First-principles data

| Crystal | Symmetry | Case | Method | Remark | Result | measured |
|---|---|---|---|---|---|---|
| BaMgSe2 | R-3m, #166 | As dopant on a Se site, on 1 of 14 sublattice sites | PBE | - | theoretical widest gap near the Fermi level 1.053 eV; theoretical gap between filled and empty levels 0.000 eV | - |
| Mg6AsP2Br3 | R32 | - | PBEsol | - | energy of formation -0.8 eV per atom | - |
| (001)-oriented Al9Ir2 surface | P2_1/c, #14 | t_film = 8.7 Å | RPBE | - | work function 4.3 eV | - |
| InAs (indium arsenide) | - | (110) slab, approximately 9 Å thick, with N on the outermost As sites | PBEsol | - | ionization potential 4.8 eV | - |
| Cr2Cs3F12V | Amm2, #38 | - | PBEsol | - | mean distance from Cr to its 6 nearest neighbours 1.914 Å | - |
| FeMoSi2 | P21 | (001) surface, 4.7 Å film | PBEsol | - | mean distance to the nearest neighbour 2.395 Å; distance between the film's outermost nuclei 3.275 Å; shortest distance between two atoms 2.355 Å | - |
| NbIrSi | Pnma | - | LDA | - | density of states within about 0.4 eV of the Fermi level 0.407 states/eV per atom | - |
| (110)-oriented CaF2-type cobalt disilicide surface | - | t_film = 7.5 Å | PBEsol | - | work function 5.0 eV | CoSi2 (Fm-3m): work function 4.55 eV (polycrystal) |
| K2TaNbO6 | P4/mmm | - | PBE | - | theoretical widest gap near the Fermi level 1.800 eV; theoretical gap between filled and empty levels 1.800 eV | KTa0.5Nb0.5O3 (alloy): band gap 3.6 eV |
| GeSe4Sn | - | neutral vacant Sn site in a sheet, 36-site supercell | RPBE | - | work function 5.4 eV | - |
| (010)-oriented AlGa2InP4 surface | Cm, #8 | t_film = 4.0 Å | HSE06@PBE | - | theoretical smallest direct gap 2.881 eV | - |
| CSi3 | R3m, #160 | As dopant on a C site, on 1 of 7 sublattice sites | PET-OMAD-S (machine-learned potential) | - | substitution energy -0.5 eV | - |
| HfS4Zr | P2_1/m, #11 | 2D sheet, 1-layer-thick film | r²SCAN+rVV10 | - | electron affinity 5.3 eV | - |
| NiFe | P-6m2 | - | optB88-vdW | - | density of states within about 0.2 eV of the Fermi level 0.931 states/eV per atom; mean Fermi velocity 3.203 10⁵ m/s; spin polarisation near the Fermi level -41.70 %; largest spin moment on one atom 2.304 μB | NiFe (alloy, Fm-3m): ordered moment 2.6 μB (for Fe, neutron diffuse scattering) |
| MgCu2-type W2Zr | - | neutral Zr-on-W antisite, tungsten-rich, 24 atoms/cell | MACE-MPA-0 (machine-learned potential) | - | defect formation energy 1.7 eV | - |
| CoPt2Ni | Pmmm | - | r2SCAN | - | net moment 0.9 μB per atom | - |
| AgGaO2 (silver gallium oxide) | I-42d, #122 | (110) surface plane, t_film = 7.2 Å | PBEsol | - | surface energy 1.0 J/m² | - |
| Mg2SSe | P3m1, #156 | - | HSE06@PBE | - | theoretical smallest direct gap 3.677 eV | - |
| fluorite-type nickel disilicide | - | - | PBEsol | - | density of states within about 0.2 eV of the Fermi level 0.298 states/eV per atom; mean Fermi velocity 6.649 10⁵ m/s | - |
| (001)-oriented AsMgNa surface | P4/nmm, #129 | t_film = 7.2 Å | HSE03 | - | electron affinity 1.8 eV | - |
| CuHf2LiSe5 | Cmcm, #63 | - | HSE06 | - | theoretical band gap 1.0 eV | - |
| Ti2ZrSSe5 | P3m1 | neutral S vacancy, 36-atom cell | GFN1-xTB (tight binding) | - | density of states within about 0.4 eV of the Fermi level 0.903 states/eV per atom | - |
| B6P5N | P31m | - | r²SCAN+D4 | - | mean electron mass 0.32 electron masses | - |
| GaGe2SbTe5 | P3m1, #156 | - | r2SCAN | - | density of states within about 0.4 eV of the Fermi level 0.341 states/eV per atom | - |
| KAlF4 (potassium tetrafluoroaluminate) | I-4m2, #119 | (100) surface plane, t_film = 14.6 Å | LDA | doubtful: it includes the strain energy of another functional's geometry | surface energy 0.2 J/m² | - |
| NbSi4W2Zr | Pm, #6 | - | PET-OMat-S (machine-learned potential) | - | energy of formation -0.4 eV per atom | - |
| HfS7Se3Sn4 | P1, #1 | Te dopant on a Se site (site 1 of 3), on 1 of 6 sublattice sites | r²SCAN+rVV10 | doubtful: it includes the strain energy of another functional's geometry | substitution energy 0.7 eV | - |
| half-Heusler NiSbSc | - | neutral Sc interstitial, 24-site supercell | LDA | - | theoretical widest gap near the Fermi level 0.340 eV; theoretical gap between filled and empty levels 0.000 eV | undoped NiSbSc (F-43m): band gap 0.38 eV (Arrhenius fit of resistivity) |
| Rh2O3 (rhodium(III) oxide) | R-3c, #167 | (0001) surface plane, t_film = 9.2 Å | LDA | - | ionization potential 5.3 eV | - |
| wurtzite ZnS | P63mc | (11-20) surface, 5.8 Å film | r2SCAN | - | ionization potential 6.5 eV | ZnS (phase not stated): ionisation energy 7.5 eV (photothreshold) |
| (110)-oriented chalcopyrite lithium indium diselenide surface | I-42d, #122 | t_film = 4.2 Å | revTPSS | doubtful: it includes the strain energy of another functional's geometry | surface energy 0.2 J/m² | - |
| (11-20)-oriented MgN2Re surface | P6_3/mmc, #194 | t_film = 5.8 Å | r2SCAN | - | theoretical band gap 0.0 eV | - |